Computed values

Crystal, Symmetry, Case, measured, Theory, Remark, Result
monoclinic C5H5ClIAs, P21/m, -, -, rVV10, doubtful, hole conductivity effective mass (directional harmonic mean) 2.561 mₑ
triclinic C10H6Se2, P-1, -, "volume 12.25 Å³/atom (298 K, diffraction)", rVV10, doubtful: the cell isn't fully relaxed, V/N 11.6 Å³ per atom
monoclinic magnesium orthostannate, C2/m, +0.75% uniaxial strain parallel to [100], -, LDA, -, effective mass of electrons 0.29 mₑ
rhombohedral Mn4V3Si, R-3m, -1% uniaxial strain parallel to [1-100], -, GGA-PBEsol, -, calculated VBM–CBM gap 0.00 eV
tetragonal Sc2CaTe4, I422, -, -, PET-OMat-S (machine-learned potential), -, lowest zone-center optical phonon frequency (negative if imaginary) 19.52 1/cm
monoclinic Co5RuMoW, C2, -2.4% uniaxial strain parallel to [010], -, PET-OMat-S (machine-learned potential), -, total energy per atom referenced to zero strain 8.368 meV/atom; uniaxial normal stress (compression negative) -9.232 GPa
rhombohedral GeSb2Se2Te2, R-3m, -, -, GGA-PBEsol, -, density of states within about 0.2 eV of the Fermi energy 0.430 states/eV per atom
Sr3Ga2Se6, I4/mmm, -, -, r²SCAN, -, ΔHf -1.43 eV atom⁻¹
tetragonal Ru3MnNb2, P4/mmm, -, -, GGA-PBEsol, not the ground state, ΔHf -0.14 eV atom⁻¹
CuHg2GaS4, Ama2, -, -, BEEF-vdW, doubtful: it includes the strain energy of another functional's geometry, relative energy E_rel (reference: I-4 ordering) 13.33 meV/atom
monoclinic Sn6Se5, C2/m, -, -, HSE, -, density of states within about 0.4 eV of the Fermi energy 0.271 states/eV per atom
hexagonal Ag2Lu, P6/mmm, -, -, WC, doubtful: it includes the strain energy of another functional's geometry, ΔHf -0.23 eV atom⁻¹
orthorhombic Ni2PtCo2Cu3, Fmmm, -, -, r²SCAN, -, total magnetic moment per atom 0.68 μB per atom
trigonal Zr3SSe3Te2, P3m1, -, -, rev-vdW-DF2, -, density of states within about 0.2 eV of the Fermi energy 0.264 states/eV per atom
SrCaLa2Ag2Te6, Pm, -, -, HSE, -, ΔHf -1.45 eV atom⁻¹
Lu2CoGa8, P4/mmm, -, -, GGA-PBEsol, -, ΔHf -0.51 eV atom⁻¹
BaRu2GeP, I4mm, -, -, r²SCAN-L, -, ΔHf -0.74 eV atom⁻¹
TiV2Cr, Immm, -, -, r²SCAN, -, lattice parameter a 2.972 angstrom; length of lattice vector b 4.324 angstrom; c 8.466 angstrom; crystal density 6.159 g cm⁻³; mean nearest-neighbour distance 2.491 angstrom
trigonal Ga3In5Te4Se4, P3m1, at p = 6 GPa, -, vdW-DF-C09, -, calculated VBM–CBM gap 0.19 eV
rhombohedral ordered In0.5Al0.5Se, R-3m, -, -, HSE, doubtful: it includes the strain energy of another functional's geometry, ΔHf -0.68 eV atom⁻¹
rhombohedral Zn2HgBe2Se5, R3m, -1.5% uniaxial strain parallel to [11-20], -, r²SCAN, -, effective mass of electrons 0.16 mₑ
orthorhombic carbon ditelluride, Pbcn, at p = 1 GPa, -, rVV10, -, lowest zone-center optical phonon frequency (negative if imaginary) 13.44 1/cm
WTa3Co7Cu, P3m1, -, -, GGA-PBEsol, -, total magnetic moment per atom 0.21 μB per atom
rhombohedral AlNiF6, R-3, -, -, HSE, "doubtful: the run may have ended in a false, metastable or unconverged electronic or spin state", calculated VBM–CBM gap 2.27 eV